tetragonal CoKF3 in P4/mmm, under 3 GPa by MACE-MPA-0 (machine-learned potential) → cell volume per atom 13.6 Å³/atom [experimental value: CoKF3 (Pm-3m) at ambient pressure: volume 13.49 Å³/atom (diffraction)]
orthorhombic SnPbZrBa3O9 in Amm2 by SevenNet-l3i5 (machine-learned potential) → formation energy from the elements -2.37 eV atom⁻¹
trigonal NiPtFe in P3m1 by WC → electronic DOS in a window of about ±0.2 eV centered on the Fermi energy 0.894 states/eV per atom, Fermi velocity averaged over the Fermi surface 3.953 10⁵ m/s, spin polarization P close to the Fermi level -57.76 %, largest on-site spin moment 2.832 μ_B
eitelite MgNa2C2O6 by MACE-MPA-0 (machine-learned potential) → cell volume per atom 11.0 Å³/atom [experimental value: volume 10.52 Å³/atom (diffraction)]